Simulation summary

* AuNiO2 (R-3m): r2SCAN magnetic moment 0.25 Bohr magnetons per atom
* CaRhSiN (P4/nmm, #129): LDA volume per atom 15.0 Å3/atom
* Cr₄Fe₂AlGa intermetallic (Pmmm, #47), superlattice with 1/1 periodicity: PBEsol volume per atom 11.3 Å3/atom
* Zr₈FeNiCo₂ intermetallic (P42₁2, #90), superlattice with 2/2 periodicity: MACE-MPA-0 (machine-learned potential) VRH shear modulus G 23.88 GPa, Hill-averaged Young's modulus 67.13 GPa, VRH Poisson's ratio 0.406, longitudinal sound velocity vl (polycrystalline) 4.585 km/s, shear sound speed (polycrystalline) 1.826 km/s, Debye temperature from elastic constants 232.5 K
* rock salt KCl (Fm-3m, #225): r²SCAN+D4 static dielectric constant ε0 4.6; vs lab value: static permittivity 4.68 (temperature doubtful, printed as about 20 K)
* Ca2Eu2As2O (Cmm2), 2 + 2 superlattice: PBEsol+U magnetic moment 2.00 Bohr magnetons per atom
* Sb2SSe2, sheet, two layers, turned 180°, Se over Se: HSE06+D3 calculated direct band gap 0.943 eV, bilayer binding energy 0.156 J m-2
* magnesium chromium molybdenum nitride Mg₂CrMoN₄ (P-6m2, #187), superlattice with 1/1 periodicity: PET-OMat-S (machine-learned potential) Debye temperature from elastic constants 874.7 K
* antiperovskite Sr3SnO (Pm-3m): BEEF-vdW volume per atom 28.1 Å3/atom
* K₆OSeS (P-3m1, #164), superlattice with 2/2 periodicity: r2SCAN formation enthalpy -1.23 eV/atom
* NaInSe2 (R-3m): PBEsol volume per atom 23.8 Å3/atom; vs lab value: volume 23.79 Å³/atom (diffraction)
* yttrium lutetium tantalum nitride YLuTa₂N₄ (P-3m1, #164), superlattice with 3/3 periodicity: PBEsol density of electronic states g(E) within roughly 0.4 eV on either side of the Fermi level 0.047 states/eV per atom
* Hf4C (Pm-3m): BEEF-vdW density of electronic states g(E) within roughly 0.4 eV on either side of the Fermi level 1.184 states/eV per atom
* Sc3InSe3S3 (R3), 2 + 2 superlattice: HSE06 formation enthalpy -1.64 eV/atom
* tin lead telluride SnPbTe₂ (P4/mmm, #123), superlattice with 3/3 periodicity: SevenNet-0 (machine-learned potential) volume per atom 34.1 Å3/atom
* Y₂Cr₂In intermetallic (Cmmm, #65): PBEsol shear sound speed (polycrystalline) 2.178 km/s, Debye temperature from elastic constants 264.1 K
* MnP-type IrSi (Pnma): SG4 formation enthalpy -0.77 eV/atom; vs lab value: formation enthalpy -134 kJ/mol, or -0.694 eV/atom (298 K)
* Zr₄MnFeZn₂ intermetallic (Pmma, #51), superlattice with 2/2 periodicity: r2SCAN average distance d_avg from Mn to the 8 nearest atoms 2.755 angstrom
* gadolinium hydride GdH₃ (P6₃/mmc, #194): HSE06 density of electronic states g(E) within roughly 0.4 eV on either side of the Fermi level 0.017 states/eV per atom, highest spin magnetic moment among all atomic sites 6.864 μB
* Co2GaGe (Fm-3m): HSE06 magnetic moment 0.46 Bohr magnetons per atom
* CrHfCN (Pmma, #51), superlattice with 2/2 periodicity: HSE06 calculated VBM–CBM gap 0.00 eV
* Ti2Tc2NiPdAl2 (P-4m2), 1 + 1 superlattice: r2SCAN volume per atom 13.9 Å3/atom
* CuCo₂Sn intermetallic (P4/mmm, #123): SevenNet-l3i5 (machine-learned potential) formation enthalpy 0.06 eV/atom
* manganese iron nickel silicide MnFeNi₄Si₂ (P4/mmm, #123): vdW-DF-cx magnetic moment 0.80 Bohr magnetons per atom